Calculated properties

r²SCAN gives NiMnGe (P6₃/mmc, #194) (AFM ↑↑↓↓) a magnetic moment per atom of 0.00 μB/atom.

PBEsol predicts that Ag₃Pt₄Ir (P3m1, #156) (remark: doubtful) has a magnetic moment per atom of 0.03 μB/atom.

PBEsol predicts that GaFeMnV (F4̄3m, #216) has a magnetic moment per atom of 0.23 μB/atom. Experiment gives GaFeMnV (alloy, disordered L2_1-type Heusler, Fe/Mn mixed 50:50, Fm-3m) a saturation moment per atom of 0.23 μB (5 K, isothermal magnetization).

HSE06 gives La2NiAlO6 (R-3) (spins alternating (0001) planes) a magnetic moment per atom of 0.00 μB/atom.

r²SCAN gives SnGd₄PTe₂ (P2/m, #10) a magnetic moment per atom of 3.55 μB/atom.

HSE06 predicts that MnCrHf₂ (Fm3̄m, #225) has a magnetic moment per atom of 0.73 μB/atom.

r²SCAN gives NbCo3NiAg (R3m) (at 2 GPa) a magnetic moment per atom of 0.69 μB/atom.

optB88-vdW predicts that K2BaIrO4 (I-4m2) (-1% biaxial strain in the (001) plane) has a magnetic moment per atom of 0.00 μB/atom.

LDA predicts that InFe₂Zr (P4/mmm, #123) has a magnetic moment per atom of 0.22 μB/atom.

r²SCAN gives V3Pd7 (C2/m) (spins alternating (010) planes) a magnetic moment per atom of 0.00 μB/atom.

r²SCAN gives InPt₆Fe (P4/mmm, #123) a magnetic moment per atom of 0.64 μB/atom.

r²SCAN predicts that Co2AgCu2 (I4mm) has a magnetic moment per atom of 0.72 μB/atom.

WC predicts that Cr2O3 (Immm) (spins up-up-down) has a magnetic moment per atom of 0.40 μB/atom.

LDA predicts that SnVW₂Se₈ (P3m1, #156) has a magnetic moment per atom of 0.07 μB/atom.

mTASK predicts that CeRbS₂ (R3̄m, #166) (applied [112̄0]–[0001] shear of +2.25%) has a magnetic moment per atom of 0.25 μB/atom.

M05-2X predicts that FrKMnF5 (Pmmm) has a magnetic moment per atom of 0.00 μB/atom.

LDA gives Pt₂VGe (I4/mmm, #139) (remark: not the ground state) a magnetic moment per atom of 0.28 μB/atom.

PBEsol gives CoIr₂Zr₄ (R3̄m, #166) ((0001) plane strained biaxially by +2%) a magnetic moment per atom of 0.14 μB/atom.

HSE06 predicts that VSn4S6Se4 (P3m1) has a magnetic moment per atom of 0.07 μB/atom.

HSE06 predicts that Cr3Co (Pm-3n) (-0.8% uniaxial strain along [001]) has a magnetic moment per atom of 0.74 μB/atom.

PBEsol gives copper aluminate (P4̄2m, #111) a magnetic moment per atom of 0.14 μB/atom.

TM predicts that HfAuMn (I4mm) (on the lattice of HfPdMn) has a magnetic moment per atom of 0.00 μB/atom.

PBEsol predicts that MnPbLi₂Cl₆ (P1̄, #2) (↑↑↓ spin order) has a magnetic moment per atom of 0.17 μB/atom.

r²SCAN gives Ir₂USi₂ (I4/mmm, #139) a magnetic moment per atom of 0.00 μB/atom.